tetragonal Cs2InGaTe4 (I-42m); DFT-HSE06; calculated energy band gap 1.9 eV
orthorhombic CaCu2SiS4 (Pmn21); DFT-r2SCAN; calculated energy band gap 2.3 eV
monoclinic KNiF4 (P21/c); DFT-HSE06; calculated energy band gap 3.0 eV
B1 sodium fluoride; an optimally tuned hybrid; calculated energy band gap 12.6 eV [measured: band gap = 11.6 eV (NaCl structure)]
orthorhombic KSn3As3 (Pnma); r2SCAN+rVV10; calculated energy band gap 0.7 eV
monoclinic Mg2SnF6 (C2); DFT-HSE06; calculated energy band gap 4.7 eV
monoclinic Rb2CuTaS4 (C2); DD-r2SCANH with spin-orbit coupling; calculated energy band gap 4.2 eV
La3OsI3 (I4132); DFT-HSE06; calculated energy band gap 0.0 eV
hexagonal Nb3C2N (P63/mcm); DFT-r2SCAN; calculated energy band gap 0.0 eV
tetragonal scandium orthoniobate (I-4m2); DFT-HSE06; calculated energy band gap 3.6 eV [measured: ScNbO4 (P2/c): optical gap = 4.8 eV (from a fit with excitons, not a Tauc plot, at room temperature, by diffuse reflectance, on a powder)]
monoclinic CsMo3O9 (C2/m); r2SCAN+U; calculated energy band gap 0.9 eV
tetragonal BaSrTc2O6 (P4/mmm); DFT-HSE06; calculated energy band gap 2.8 eV
trigonal Cs3Ba6Ge2Cl7 (P-31m); DFT-HSE06; calculated energy band gap 0.6 eV
KBaSb (P-62m); DFT-HSE06; calculated energy band gap 1.2 eV
monoclinic Lu4W3Mo3O24 (C2); DD-RSH-CAM with spin-orbit coupling; calculated energy band gap 6.0 eV
rhombohedral Cs3Cu3Sb2 (R-3m); DFT-HSE06; calculated energy band gap 1.9 eV